First-principles data

* Ba2TiMoO6 [Fm-3m]: DFT-PBEsol formation energy -2.88 eV/atom
* Cd2Se3Sn [I4/mmm, No. 139]: PET-OMAD-S (machine-learned potential) bulk modulus 64 GPa
* WCrSe4 [P-6m2]: DFT (LDA) hole mass (harmonic mean over directions) 1.498 m_e
* vacancy-ordered double perovskite Rb2SnCl6 [Fm-3m]: PBEsol+D3 volume 28.4 Å³/atom; vs experiment: volume = 28.94 Å³/atom (diffraction)
* KO6ScZr2 [Amm2, No. 38], 8 GPa: MACE-MPA-0 (machine-learned potential) volume 13.9 Å³/atom
* Cl8Li6Zn [Fm-3m, No. 225]: DFT (LDA) density 2.645 g/cm³, mean distance to the nearest neighbour 2.454 Å, lattice constant a 9.936 Å, mean distance from the Zn site to its 6 nearest neighbours 2.421 Å
* CdMg2Pb [Pmm2, No. 25], biaxially strained by -2% in the (100) plane: DFT-PBE lattice constant a 3.427 Å, lattice constant b 5.237 Å, lattice constant c 5.288 Å, density 6.442 g/cm³, mean distance to the nearest neighbour 3.105 Å, shortest distance from Cd to its first shell of neighbours 3.073 Å
* La2O6PbZn [P4/mmm, No. 123]: MACE-MPA-0+D3(BJ) (machine-learned potential) volume 13.8 Å³/atom
* Br5ClRb6 [C2/m, No. 12], biaxially strained by +1% in the (100) plane: DFT (r2SCAN) volume 34.9 Å³/atom
* BiInRh2Sm [I4mm, No. 107]: PET-OMat-S (machine-learned potential) formation energy -0.36 eV/atom
* Janus SnSSe [P3m1]: PBE+D3(BJ) calculated smallest direct gap 1.224 eV
* GeSn [C2/m, No. 12], biaxially strained by +2.25% in the (001) plane: DFT (r2SCAN) density of states at the Fermi level 0.477 states/eV per atom